Formula	Space group	System	Functional	Remark	V/N [Å³/atom]	observed
IrTi3Sc2	R-3m, #166	-	DFT-HSE06	-	18.8	-
LiMg5	P-62m, #189	-	LAK	-	21.8	-
BaS	R3m, #160	-	DFT-r2SCAN	-	32.9	BaS (Fm-3m): volume 32.58 Å³/atom (diffraction)
Pt5Rh	C2/m, #12	under uniaxial strain of +2.4% in the [100] direction	DFT-r2SCAN	-	15.1	-
Ba2CoO3	Immm	-	DFT-HSE06	doubtful	16.7	-
InVHf2	P4/mmm, #123	-	rSCAN	-	19.6	-
TeSbBr	P3m1, #156	-	DFT (LDA)	-	30.7	-
vacancy-ordered double perovskite Cs2TeCl6	Fm-3m	-	PET-MAD-S 1.6 (machine-learned potential)	-	32.6	volume 31.65 Å³/atom (diffraction)